Simulation summary

monoclinic ReGe2 in C2/m
functional: PET-MAD-S 1.6 (machine-learned potential)
atomic volume: 16.2 Å^3/atom

In2S3 in R-3m, +1.5% biaxial strain in the (0001) plane
functional: PET-OMat-S+D3(BJ) (machine-learned potential)
atomic volume: 22.4 Å^3/atom
experimental value: unstrained In2S3 (R-3c): volume 21.83 Å³/atom (diffraction)